tetragonal YLuPAsO8 (I-4m2) was studied in r2SCAN+D3(BJ), where its ε(0) equals 9.2. rock-salt HfN (Fm-3m) (+5.4% shear strain between [110] and [001]) was studied in r2SCAN meta-GGA, where its intrinsic resistivity at 300 K equals 15.6 uOhm cm. As measured, unstrained HfN (Fm-3m) has a resistivity of 33 μΩ cm (295 K, handbook value). Heusler HfCo2Sn was studied in r2SCAN meta-GGA, where its heat of formation equals -0.41 eV/atom. Within DFT (PBEsol), orthorhombic YGaAl3N5 (Imm2) (+1.5% isotropic strain within the (100) plane) (remark: without LO-TO splitting) is found to have a highest-frequency Γ mode without LO–TO splitting of 757 cm⁻¹. Within LAK, ScTiIrGa (P4mm) is found to have an atomic volume of 17.1 Å3/atom. orthorhombic Sc2InAlN4 (Cmmm) (-3% biaxial strain parallel to (100), zero out-of-plane strain) was studied in r2SCAN meta-GGA, where its computed minimum direct band gap equals 1.150 eV. Within r2SCAN meta-GGA, trigonal Pt2Ga2Al (P-3m1) is found to have an electronic density of states near the Fermi level (within about 0.2 eV) of 0.174 states/eV per atom, a directionally averaged bare plasma frequency of 5.614 eV, a bare in-plane plasma frequency ωp,ab of 5.997 eV, a c-axis Drude plasma frequency of 4.757 eV, a product of resistivity and electron mean free path, averaged over directions of 16.65 10⁻¹⁶ Ω m² and an in-plane ρ0 × λ (⊥ c) of 14.58 10⁻¹⁶ Ω m². Within OFR2, orthorhombic CoGe2 (Cmce) is found to have an electronic density of states near the Fermi level (within about 0.4 eV) of 0.432 states/eV per atom. Within r2SCAN meta-GGA, monoclinic Ga4AlInN4SbP (Cm) is found to have a heat of formation of -0.23 eV/atom. Within PET-OMAD-S (machine-learned potential), tetragonal Sb4GaNAs4 (I-4) is found to have a C44 of 9.64 GPa, a ν (Hill average) of 0.384, a longitudinal wave velocity of the polycrystalline aggregate of 3.119 km/s, an isotropic aggregate VS of 1.355 km/s and an elastic Debye temperature θD of 158.7 K. Mg4CdZnO6 (P-3m1) (-1.6% uniaxial strain along [0001]) was studied in r2SCAN meta-GGA, where its computed bandgap energy equals 2.93 eV. BaReF6 (R-3) was studied in r2SCAN+rVV10, where its max. atomic spin moment ms equals 2.578 μB. hexagonal β-CuCNS was studied in HSE06 hybrid DFT, where its computed bandgap energy equals 3.25 eV. In experiments on it, the band gap is 3.6 eV. cubic CaAgP (F-43m) was studied in vdW-DF-cx, where its heat of formation equals -0.53 eV/atom. monoclinic Rb5K3S4 (Pm) was studied in DFT (PBEsol) (remark: without LO-TO splitting), where its highest-frequency Γ mode without LO–TO splitting equals 195 cm⁻¹. hexagonal Cs3AgTe (P63/m) (-1.5% [0001] uniaxial strain) was studied in HSE06 hybrid DFT, where its E(ε) − E(0) equals 0.873 meV atom⁻¹ and its σ (uniaxial, tension positive) equals -0.374 GPa. Within DFT (PBEsol), tetragonal TaRh2Ni (P4/mmm) is found to have an intrinsic resistivity at 300 K of 19.0 uOhm cm. Ga3AlP2As2 (Pmm2) was studied in HSE06 hybrid DFT (remark: doubtful: it includes the strain energy of another functional's geometry), where its heat of formation equals -0.53 eV/atom. Mg4TeS2Se (Pmm2) was studied in optB88-vdW, where its atomic volume equals 26.8 Å3/atom. Within Hartree-Fock, tetragonal Cu2AlBSe4 (I-4) (remark: doubtful: it relaxed to a cell whose proportions differ from the given one's by over 8%) is found to have an atomic volume of 21.8 Å3/atom. Within rVV10, tetragonal Ti2SiAsTe2 (P-4m2) is found to have a lowest Γ-point phonon frequency excluding acoustic modes (imaginary reported as negative) of 65.24 cm⁻¹. orthorhombic Al4PAsSb2 (Pmm2) was studied in HSE06 hybrid DFT, where its heat of formation equals -0.43 eV/atom. Within DFT (PBEsol), monoclinic Sc2MoAl2Ga (C2/m) (applied [010]–[100] shear of +5.4%) is found to have an electronic density of states near the Fermi level (within about 0.2 eV) of 0.771 states/eV per atom, an E(ε) − E(0) of 13.32 meV atom⁻¹ and a shear stress τ of 4.514 GPa. Within HSE06 hybrid DFT, tetragonal Sc2TaTi3Fe6 (I4mm) is found to have a computed bandgap energy of 0.00 eV. Within PET-MAD-S 1.6 (machine-learned potential), triclinic BeZnPb2Sb2As2 (P1) is found to have a Voigt–Reuss–Hill shear modulus of 24.90 GPa, a VRH Young's modulus of 64.00 GPa, a maximum zone-centre vibrational frequency of the computational cell of 504.6 cm⁻¹, a ν (Hill average) of 0.285, a longitudinal wave velocity of the polycrystalline aggregate of 3.548 km/s and an isotropic aggregate VS of 1.945 km/s. Within v2-sregTM, orthorhombic Al6NP5 (Pmm2) is found to have a hole effective mass (harmonic mean over directions) of 0.441 m_e. orthorhombic Cs3TaSe2Po2 (Fmm2) was studied in DFT (PBEsol) (remark: without LO-TO splitting), where its highest-frequency Γ mode without LO–TO splitting equals 282 cm⁻¹. tetragonal LaIn2HgSi (I4mm) was studied in r2SCAN meta-GGA, where its electronic density of states near the Fermi level (within about 0.2 eV) equals 0.423 states/eV per atom. tetragonal Ir3CuAl4 (P4/mmm) (with the lattice vectors of Co3CuAl4) was studied in r2SCAN meta-GGA, where its electronic density of states near the Fermi level (within about 0.2 eV) equals 0.177 states/eV per atom. rhombohedral In2Sb2S3Se3 (R3m) (+2% isotropic strain within the (0001) plane) was studied in r2SCAN+D3(BJ), where its computed minimum direct band gap equals 1.205 eV. Within SevenNet-0 (machine-learned potential), orthorhombic Na2LiO9 (Imm2) (remark: doubtful: it relaxed to a cell whose proportions differ from the given one's by over 8%) is found to have a Voigt–Reuss–Hill shear modulus of 6.22 GPa, a VRH Young's modulus of 17.22 GPa, a maximum zone-centre vibrational frequency of the computational cell of 928.0 cm⁻¹, a ν (Hill average) of 0.384, a longitudinal wave velocity of the polycrystalline aggregate of 3.959 km/s and an isotropic aggregate VS of 1.716 km/s. Within HSE06 hybrid DFT, tetragonal CsRb2KH4 (P4/mmm) (-1.5% isotropic strain within the (001) plane) is found to have an atomic volume of 27.3 Å3/atom.